Calculated properties

Compound  Symmetry  Theory  Calculated bandgap [eV]  measured
monoclinic FrCa8Ga9Ta2Si6TeO42  C2, #5  r²SCANh  4.76  -
Ti6Ta3Pb4C6Sb2  C2/m  DFT (r2SCAN)  0.00  -
orthorhombic CuGaTeSe  I2_12_12_1, #24  hybrid DFT (HSE06)  1.23  CuGaTeSe (I-42d): band gap = 1.5 eV (film, optical transmittance and reflectance)
rhombohedral LuScCl6  R-3, #148  hybrid DFT (HSE06)  5.12  -